Simulation summary

* Ta2CrV2N5 (space group P3m1, #156), +1% strain applied along the [0001] axis: GGA-PBEsol V/N 9 Å³ per atom
* HfZr3S2Se6 (space group Pm), +1.5% uniaxial strain along [010]: SevenNet-0+D3(BJ) (machine-learned potential) V/N 24 Å³ per atom
* Co (cobalt) (space group Fd-3m, #227): MEAM (force field) V/N 11 Å³ per atom [lab value: Co (Fm-3m): volume 11.13 Å³/atom (diffraction)]
* TaAl2 (space group P6222, #180), at 4 gigapascals: EAM (force field) V/N 17 Å³ per atom